DFT results

DFT (PBEsol) predicts that a film with its surfaces parallel to the (110) planes of Co1 Fe1 (thickness ~8 Å, Ni replacing the outermost Co atoms) has a spin polarization near EF of -66.04 % and a maximum site-projected spin moment of 2.960 Bohr magnetons. DFT (PBE) predicts that Co1 Fe2 Rh1(001) (Cmcm) (8.3 Å thick film) has a density of electronic states g(E) within roughly 0.2 eV on either side of the Fermi level of 0.792 states/eV per atom, a spin polarization near EF of -61.12 % and a maximum site-projected spin moment of 3.057 Bohr magnetons. revPBE predicts that O2 Zr1(010) (Pca21) (15.3 Å thick film) has a CBM depth below vacuum of 3.52 eV. Experiment gives O2 Zr1 (phase not stated) an electron affinity of 2.5 eV. DFT (r2SCAN) gives a neutral interstitial Li atom in Ge1 Si4 (Cm) (supercell of 30 atoms, under silicon-rich conditions) (remark: doubtful: it includes the strain energy of another functional's geometry) a defect formation enthalpy ΔHf of 0.44 eV. DFT (LDA) gives L10 NiCu an a-axis lattice constant of 2.441 angstrom, a lattice parameter c of 3.505 angstrom, a theoretical density of 9.722 g/cm³, a mean nearest-neighbour distance of 2.441 angstrom and a closest atom–atom distance of 2.441 angstrom. PBE+D3(BJ) predicts that neutral Nb on the Mo site in Mo1 Nb1 Se4 (P-6m2) (supercell of 24 atoms) has an average outward relaxation of the first-neighbor shell around the defect of 0.030 angstrom and a maximum host-atom displacement Δr_max of 0.030 angstrom. HSE06@PBE gives 2H-SiGe(11-20) (slab thickness 5.9 Å, H-passivated) a CBM depth below vacuum of 2.65 eV. LAK predicts that Ag2 Au4 Cu1 Ni1 Sn4 (C2/m) has a density of electronic states g(E) within roughly 0.4 eV on either side of the Fermi level of 0.376 states/eV per atom. DFT (r2SCAN) gives Nb2O5 (Cm) a mean Nb–neighbor distance (5 nearest neighbors) of 1.976 angstrom. HSE06+D3(BJ)-ATM predicts that chalcopyrite AgGaS2 (I-42d) has a calculated direct gap Eg,dir of 2.063 eV. As measured, AgGaS2 (I-42d) has a band gap of 2.73 eV. PET-MAD-S 1.6+D3(BJ) (machine-learned potential) predicts that Cd3Zn2S3Se2 (R3m) has a minimum optical phonon frequency ω_min at the Γ point (imaginary modes negative) of 27.05 cm⁻¹. optB88-vdW gives O-site P in scheelite SrWO4 (I41/a) (1-in-16 replacement) a total magnetization of the cell of 1 Bohr magnetons and a maximum site-projected spin moment of 0.311 Bohr magnetons. HSE06@PBE predicts that GaS (R3m) has a calculated electronic band gap of 2.22 eV. Experimentally, GaS (3-layer polytype, R3m) has a band gap of 2.53 eV (nanostructure, optical). PBEsol+D3(BJ) gives Ge1 O4 Si1(100) (C2/m) (13.1 Å thick film) a calculated direct gap Eg,dir of 0.333 eV. DFT (PBE) predicts that Pt3In5Ga (I-4m2) has a minimum optical phonon frequency ω_min at the Γ point (imaginary modes negative) of 46.12 cm⁻¹. DFT (r2SCAN) gives MgZn2O3 (Cm) (remark: doubtful: it includes the strain energy of another functional's geometry) a formation energy from the elements of -2.04 eV per atom.